Computed values

Crystal, Space group, Case, Method, Remark, Result, lab value
Zn2TiON2, Cmc21, -, HSE06, -, calculated smallest valence-to-conduction band separation at the same k-point 3.37 eV, -
A-site-ordered perovskite YCu3Mn4O12, Im-3, "temperature: 300, mass of: Y, mass: 200.0", "Boltzmann equation in r²SCAN+U, with Y's mass set to 200", "without scattering by electrons or spins; metallic, and in good metals electrons carry most of the heat; the lattice part leaves out scattering by electrons, so may be too high", "lattice thermal conductivity along the b axis at 300 K (BTE, r2SCAN+U) with the atomic mass of one element modified 6.53 W/(m·K); lattice thermal conductivity along the c axis at 300 K (BTE, r2SCAN+U, one element's mass altered) 6.53 W/(m·K)", -
SnVO4, Cmmm, -, "r²SCAN+U with the gap of HSE06, with independent particles", -, optical constant k of the film at 248 nm 0.83; optical constant n of the film at a wavelength of 248 nm 2.62, -
CoPd5, Cmmm, (131) surface plane, r²SCAN, -, surface energy per unit area 1.55 J/m^2, -
GaAlSb2, P-4m2, -, r²SCAN, -, crystallographic density D_x 4.84 g/cm3; energy above the lowest-energy combination of other phases 3 meV atom⁻¹; cohesive energy E_c 3.13 eV per atom, -
Ti5Sn3, P63/mcm, -, "r²SCAN, harmonic", -, maximum phonon wavenumber at the r2SCAN level 322 1/cm; softest cell-doubling zone-boundary phonon in r2SCAN (imaginary frequencies given as negative) 48 1/cm; top-to-bottom frequency ratio of the lowest-lying gap in the r2SCAN phonon spectrum (set to 1 in the absence of a gap) 1.03, -
Ba5Bi3O, Fmmm, -, r²SCAN, -, compression modulus 28 GPa, -
MnFeGaO4, Imma, -, r²SCAN+U, -, atomic volume 10.8 Å³/atom, -
YbAgGe, P-62m, -, r²SCAN, -, atomic volume 20.6 Å³/atom, volume 19.81 Å³/atom (diffraction)
MnCoGa, I4mm, -, r²SCAN, -, net magnetic moment μ 1.67 Bohr magnetons per atom, -
CuInSnSe4, I-4, -, r²SCAN+rVV10, -, min ω_opt(Γ) 63 1/cm; highest phonon frequency 237.8 1/cm, -
α-La2W2O9, -, -, r²SCAN, -, ε_elec from r2SCAN 4.54, -
Li2Sr2Mg15, R-3m, (21-31) surface, r²SCAN, -, surface energy per unit area 0.74 J/m^2, -
Cu4TiTe4, I-42m, -, r²SCAN+rVV10, -, crystallographic density D_x 6.42 g/cm3; energy above the lowest-energy combination of other phases 16 meV atom⁻¹; cohesive energy E_c 3.82 eV per atom, -
CaNb2O4, Pbcm, -, PBE0, -, clamped-ion dielectric permittivity ε(∞) 7.58; min ω_opt(Γ) 47 1/cm; max. Gamma-point phonon frequency (incl. LO/TO splitting) 737 1/cm, -
Fe3Ni12Zn, Im-3m, -, r²SCAN, -, rigidity modulus 103 GPa; tensile modulus 264 GPa, -
half-Heusler ScPtSb, F-43m, -, HSE06, -, atomic volume 21.2 Å³/atom, -
RbHfSe2, P-3m1, (10-12) surface plane, r²SCAN+rVV10, -, surface energy per unit area 0.46 J/m^2, -
Ti3AlC2, P63/mmc, -, GGA-PBEsol, -, "lowest principal resistivity ρ_min at 300 K (phonon scattering only) 11.85 μΩ·cm; ratio of the resistivity along the least conductive direction to that along the most conductive 5.20; phonon-limited electrical resistivity at 77 K from the Ziman formula 1.00 μΩ·cm; relative temperature coefficient of the electron-phonon resistivity, d(ln ρ)/dT, at 300 K 0.458 % per K; electron mean free time in the Drude model at 300 K 27.7 fs; DFT-PBEsol intraband plasma frequency 3.30 eV", -
MgMnFeTaO6, R3, -, r²SCAN+U, -, largest atom-resolved magnetic moment 4.09 μ_B; energy change from FM to the most stable non-FM ordering -89 meV per magnetic atom, -
Hf3SnO8, P1, -, r²SCAN, -, rigidity modulus 91 GPa; tensile modulus 239 GPa, -
BaMg5Al2, Immm, (110) surface, r²SCAN, -, WF 2.86 eV, -
Gd4Mo4O11, Pbam, -, "r²SCAN, with PBEsol+U's ε∞", -, max. Gamma-point phonon frequency (incl. LO/TO splitting) 699 1/cm, -
CdS, P63mc, -, HSE06, -, calculated smallest valence-to-conduction band separation at the same k-point 2.12 eV; crystallographic density D_x 4.71 g/cm3; energy above the lowest-energy combination of other phases -430 meV atom⁻¹, "CdS (hexagonal, P63mc): density 4.82 g/cm³ (298 K); CdS (sphalerite, F-43m): band gap 2.4 eV"
La2Pd15Au2, R-3m, -, r²SCAN, -, ΔE_f -0.38 eV per atom, -
K2Sn2O3, I213, -, DD-r²SCANH with spin-orbit coupling, -, calculated VBM–CBM gap 2.28 eV, -
ScRuSi, Pnma, spin-orbit: if heavy, isotropic Eliashberg theory in r²SCAN, -, superconducting T_c within the isotropic approximation to Eliashberg theory 4.3 K, "superconducting temperature 2.35 K (with a transition spread from 2.0 to 2.9 K, from the heat capacity's jump, on a polycrystal)"
MgSb2, I4122, -, r²SCAN, -, compression modulus 33 GPa, -
Ag2TeS2, C2/m, (20-1) surface, r²SCAN+rVV10, perhaps lowered by a distortion, surface energy per unit area 0.33 J/m^2, -
Sc6Mg2N, Fm-3m, -, r²SCAN, -, ΔE_f -0.48 eV per atom, -
chalcopyrite MgSiAs2, -, -, r²SCAN, -, crystallographic density D_x 3.60 g/cm3; energy above the lowest-energy combination of other phases -21 meV atom⁻¹; cohesive energy E_c 3.45 eV per atom, -
Zn4TeSe3, R3m, -, ensemble Monte Carlo (on r²SCAN's valleys corrected by HSE06), -, transient electron drift velocity averaged over the initial 50 nm at 100 kV/cm 3.47 10⁷ cm/s; electron drift velocity under an applied field of 100 kV/cm 0.82 10⁷ cm/s, -